Computed values

Q: What does MACE-MPA-0 (machine-learned potential) give for Cu2ZnGeSeSTe2 (Cm)?
A: The Voigt–Reuss–Hill shear modulus is 18.82 GPa, the aggregate Young's modulus Y (VRH) is 50.25 GPa, the Poisson's ratio ν_H in the Hill approximation is 0.335, the isotropic aggregate V_P is 3.760 km s⁻¹, the v_t (polycrystal) is 1.873 km s⁻¹ and the Debye temperature Θ_D from the average sound velocity is 215.6 K.

Q: What does PET-MAD-S 1.6 (machine-learned potential) give for Nb4AlC2P (P-6m2)?
A: The Voigt–Reuss–Hill shear modulus is 122.7 GPa, the aggregate Young's modulus Y (VRH) is 302.5 GPa, the C11 is 325.5 GPa, the C12 is 108.7 GPa, the C13 is 128.1 GPa and the C33 is 317.0 GPa.

Q: What does MACE-MPA-0 (machine-learned potential) give for CaZnO2 (P4/mmm)?
A: The Voigt–Reuss–Hill shear modulus is 54.80 GPa, the aggregate Young's modulus Y (VRH) is 141.9 GPa, the C11 is 249.1 GPa, the C12 is 175.7 GPa, the C13 is 14.86 GPa and the C33 is 190.9 GPa.

Q: What does PET-MAD-S 1.6 (machine-learned potential) give for Ta2W2Nb (C2/m)?
A: The Voigt–Reuss–Hill shear modulus is 62.42 GPa, the aggregate Young's modulus Y (VRH) is 166.2 GPa, the Poisson's ratio ν_H in the Hill approximation is 0.331, the isotropic aggregate V_P is 3.939 km s⁻¹, the v_t (polycrystal) is 1.979 km s⁻¹ and the Debye temperature Θ_D from the average sound velocity is 256.3 K.

Q: What does SevenNet-0 (machine-learned potential) give for Zr2GaSb3 (P-4m2)?
A: The Voigt–Reuss–Hill shear modulus is 14.30 GPa, the aggregate Young's modulus Y (VRH) is 40.78 GPa, the C11 is 112.1 GPa, the C12 is 86.64 GPa, the C13 is 69.86 GPa and the C33 is 151.3 GPa.

Task: estimate the EAM (force field) result for NiAg8 (I4/mmm).
Answer: Voigt–Reuss–Hill shear modulus 35.10 GPa, aggregate Young's modulus Y (VRH) 95.31 GPa, C11 168.8 GPa, C12 65.86 GPa, C13 99.32 GPa and C33 137.5 GPa

Task: estimate the PBEsol result for chalcopyrite MgSnP2.
Answer: Voigt–Reuss–Hill shear modulus 25.90 GPa, aggregate Young's modulus Y (VRH) 68.03 GPa, C11 83.43 GPa, C12 48.60 GPa and C13 50.64 GPa

Task: estimate the SG4 result for Hg2SnSiAs4 (I-4).
Answer: Voigt–Reuss–Hill shear modulus 25.84 GPa, aggregate Young's modulus Y (VRH) 67.97 GPa, C11 85.56 GPa, C12 49.14 GPa, C13 50.93 GPa and C33 79.64 GPa

Task: estimate the SevenNet-0 (machine-learned potential) result for Rb2YScS4 (P2/m).
Answer: Voigt–Reuss–Hill shear modulus 25.02 GPa, aggregate Young's modulus Y (VRH) 63.58 GPa, maximum phonon frequency at Γ (simulation cell) 275.0 cm^-1, Poisson's ratio ν_H in the Hill approximation 0.271, isotropic aggregate V_P 4.834 km s⁻¹ and v_t (polycrystal) 2.710 km s⁻¹

Task: estimate the PBEsol result for Pb7S5Se2 (R-3m).
Answer: Voigt–Reuss–Hill shear modulus 32.08 GPa, aggregate Young's modulus Y (VRH) 81.28 GPa, C11 98.90 GPa, C12 30.22 GPa and C13 45.25 GPa

Task: estimate the MACE-MPA-0+D3(BJ) (machine-learned potential) result for Zn5Se2Te3 (R3m).
Answer: Voigt–Reuss–Hill shear modulus 20.21 GPa, aggregate Young's modulus Y (VRH) 53.83 GPa, C11 85.79 GPa, C12 39.17 GPa, C13 32.60 GPa and C33 98.92 GPa

Task: estimate the PET-MAD-S 1.6 (machine-learned potential) result for Ag4CuAu3Sb4 (I-42m).
Answer: Voigt–Reuss–Hill shear modulus 12.75 GPa, aggregate Young's modulus Y (VRH) 36.15 GPa, maximum phonon frequency at Γ (simulation cell) 158.8 cm^-1, ΔH_mix relative to AgCuSb (P4/nmm) and AgAuSb (P4/nmm) 7.239 meV/atom, Poisson's ratio ν_H in the Hill approximation 0.418 and isotropic aggregate V_P 2.947 km s⁻¹

Q: What does PET-OMAD-S (machine-learned potential) give for Mo6GaGe (Pm-3)?
A: The Voigt–Reuss–Hill shear modulus is 122.9 GPa, the aggregate Young's modulus Y (VRH) is 313.4 GPa, the maximum phonon frequency at Γ (simulation cell) is 267.4 cm^-1, the ΔH_mix relative to Mo3Ge (Pm-3n) and Mo3Ga (Pm-3n) is -6.198 meV/atom, the Poisson's ratio ν_H in the Hill approximation is 0.275 and the isotropic aggregate V_P is 6.266 km s⁻¹.

Q: What does PET-OMat-S (machine-learned potential) give for Cs3Au2Br (Immm)?
A: The Voigt–Reuss–Hill shear modulus is 4.45 GPa, the aggregate Young's modulus Y (VRH) is 11.36 GPa, the Poisson's ratio ν_H in the Hill approximation is 0.277, the isotropic aggregate V_P is 1.748 km s⁻¹, the v_t (polycrystal) is 0.971 km s⁻¹ and the Debye temperature Θ_D from the average sound velocity is 86.71 K.

Task: estimate the PET-MAD-S 1.6 (machine-learned potential) result for CsNa4H5 (C2/m).
Answer: Voigt–Reuss–Hill shear modulus 12.90 GPa, aggregate Young's modulus Y (VRH) 29.51 GPa, maximum phonon frequency at Γ (simulation cell) 960.2 cm^-1, Poisson's ratio ν_H in the Hill approximation 0.144, isotropic aggregate V_P 3.820 km s⁻¹ and v_t (polycrystal) 2.463 km s⁻¹

Q: What does PET-OMat-S (machine-learned potential) give for Zn3CdSeS2Te (Cm)?
A: The Voigt–Reuss–Hill shear modulus is 22.27 GPa, the aggregate Young's modulus Y (VRH) is 58.57 GPa, the maximum phonon frequency at Γ (simulation cell) is 279.3 cm^-1, the ΔH_mix relative to Zn4SeS2Te (Cm) and Cd4SeS2Te (Cm) is -14.06 meV/atom, the Poisson's ratio ν_H in the Hill approximation is 0.315 and the isotropic aggregate V_P is 4.123 km s⁻¹.

Task: estimate the PBEsol result for Rb2Na2HgAs2 (R-3m).
Answer: Voigt–Reuss–Hill shear modulus 4.95 GPa, aggregate Young's modulus Y (VRH) 13.50 GPa, C11 26.24 GPa, C12 9.12 GPa and C13 10.32 GPa

Task: estimate the MACE-MPA-0 (machine-learned potential) result for TaMoInC (P-3m1).
Answer: Voigt–Reuss–Hill shear modulus 80.16 GPa, aggregate Young's modulus Y (VRH) 208.4 GPa, C11 293.9 GPa, C12 123.4 GPa, C13 111.7 GPa and C33 283.4 GPa

Q: What does PBEsol give for CdHg3Se3Te (Cm)?
A: The Voigt–Reuss–Hill shear modulus is 13.58 GPa, the aggregate Young's modulus Y (VRH) is 37.19 GPa, the maximum phonon frequency at Γ (simulation cell) is 177.2 cm^-1, the Poisson's ratio ν_H in the Hill approximation is 0.369, the isotropic aggregate V_P is 2.963 km s⁻¹ and the v_t (polycrystal) is 1.351 km s⁻¹.

Task: estimate the PET-OMat-S (machine-learned potential) result for Ta2ZrN3 (Ima2).
Answer: Voigt–Reuss–Hill shear modulus 161.8 GPa, aggregate Young's modulus Y (VRH) 403.7 GPa, Poisson's ratio ν_H in the Hill approximation 0.248, isotropic aggregate V_P 6.520 km s⁻¹, v_t (polycrystal) 3.775 km s⁻¹ and Debye temperature Θ_D from the average sound velocity 543.8 K

Task: estimate the PET-OMat-S (machine-learned potential) result for Ta10CoIr (C2/m).
Answer: Voigt–Reuss–Hill shear modulus 72.08 GPa, aggregate Young's modulus Y (VRH) 193.7 GPa, maximum phonon frequency at Γ (simulation cell) 187.5 cm^-1, ΔH_mix relative to Ta5Ir (Cmmm) and Ta5Co (Cmmm) 1.149 meV/atom, Poisson's ratio ν_H in the Hill approximation 0.344 and isotropic aggregate V_P 4.274 km s⁻¹

Q: What does PET-OMat-S (machine-learned potential) give for Nb2ReZn (P4/mmm)?
A: The Voigt–Reuss–Hill shear modulus is 64.64 GPa, the aggregate Young's modulus Y (VRH) is 173.1 GPa, the C11 is 269.6 GPa, the C12 is 142.4 GPa, the C13 is 160.2 GPa and the C33 is 183.6 GPa.

Q: What does MACE-MPA-0 (machine-learned potential) give for Ba4Sn3O10 (I4/mmm)?
A: The Voigt–Reuss–Hill shear modulus is 66.05 GPa, the aggregate Young's modulus Y (VRH) is 166.6 GPa, the C11 is 210.0 GPa, the C12 is 63.45 GPa, the C13 is 71.36 GPa and the C33 is 215.2 GPa.

Task: estimate the PBEsol result for AgTlSe2O8 (C2/m).
Answer: Voigt–Reuss–Hill shear modulus 15.02 GPa, aggregate Young's modulus Y (VRH) 39.59 GPa, Poisson's ratio ν_H in the Hill approximation 0.318, isotropic aggregate V_P 3.210 km s⁻¹, v_t (polycrystal) 1.660 km s⁻¹ and Debye temperature Θ_D from the average sound velocity 223.4 K

Task: estimate the MACE-MPA-0 (machine-learned potential) result for Zr2PdPt3Al2 (P3m1).
Answer: Voigt–Reuss–Hill shear modulus 65.77 GPa, aggregate Young's modulus Y (VRH) 175.2 GPa, C11 252.6 GPa, C12 141.0 GPa, C13 108.2 GPa and C33 348.5 GPa

Q: What does PET-OMAD-S (machine-learned potential) give for MgO (Pm-3n)?
A: The Voigt–Reuss–Hill shear modulus is 31.19 GPa, the aggregate Young's modulus Y (VRH) is 84.47 GPa, the C11 is 182.4 GPa, the C12 is 53.66 GPa, the C44 is 18.30 GPa and the Poisson's ratio ν_H in the Hill approximation is 0.354.
In experiments on MgO (Fm-3m), the Poisson's ratio is 0.18 (295 K, Voigt-Reuss-Hill average of measured elastic constants). In experiments on MgO (cubic, Fm-3m), the Young's modulus is 320 GPa. In experiments on MgO (periclase, Fm-3m), the shear modulus is 130.8 GPa (298 K).

Task: estimate the PET-OMat-S+D3(BJ) (machine-learned potential) result for SrCaSeTe (R3m).
Answer: Voigt–Reuss–Hill shear modulus 26.70 GPa, aggregate Young's modulus Y (VRH) 66.37 GPa, C11 75.64 GPa, C12 22.37 GPa, C13 30.59 GPa and C33 68.76 GPa

Task: estimate the SevenNet-l3i5 (machine-learned potential) result for HfAu2In (P4/mmm) (remark: doubtful: it relaxed to a cell whose proportions differ from the given one's by over 8%).
Answer: Voigt–Reuss–Hill shear modulus 9.01 GPa, aggregate Young's modulus Y (VRH) 26.26 GPa, C11 101.5 GPa, C12 91.61 GPa, C13 100.2 GPa and C33 151.6 GPa

Task: estimate the PET-OMat-S (machine-learned potential) result for La4P3Sb (Cmmm).
Answer: Voigt–Reuss–Hill shear modulus 35.87 GPa, aggregate Young's modulus Y (VRH) 90.71 GPa, Poisson's ratio ν_H in the Hill approximation 0.265, isotropic aggregate V_P 4.543 km s⁻¹, v_t (polycrystal) 2.571 km s⁻¹ and Debye temperature Θ_D from the average sound velocity 275.6 K

Task: estimate the PET-OMAD-S (machine-learned potential) result for TaZrN (P4/nmm).
Answer: Voigt–Reuss–Hill shear modulus 70.38 GPa, aggregate Young's modulus Y (VRH) 184.0 GPa, C11 308.3 GPa, C12 195.6 GPa, C13 96.58 GPa and C33 165.6 GPa

Q: What does PBEsol give for LaPtSbO6 (P312)?
A: The Voigt–Reuss–Hill shear modulus is 52.03 GPa, the aggregate Young's modulus Y (VRH) is 139.6 GPa, the C11 is 245.6 GPa, the C12 is 139.4 GPa and the C13 is 108.2 GPa.

Task: estimate the PET-OMAD-S (machine-learned potential) result for K5AuI2Br2 (Cm).
Answer: Voigt–Reuss–Hill shear modulus 6.35 GPa, aggregate Young's modulus Y (VRH) 16.57 GPa, maximum phonon frequency at Γ (simulation cell) 129.8 cm^-1, ΔH_mix relative to K5AuI4 (C2/m) and K5AuBr4 (C2/m) 3.792 meV/atom, Poisson's ratio ν_H in the Hill approximation 0.305 and isotropic aggregate V_P 2.551 km s⁻¹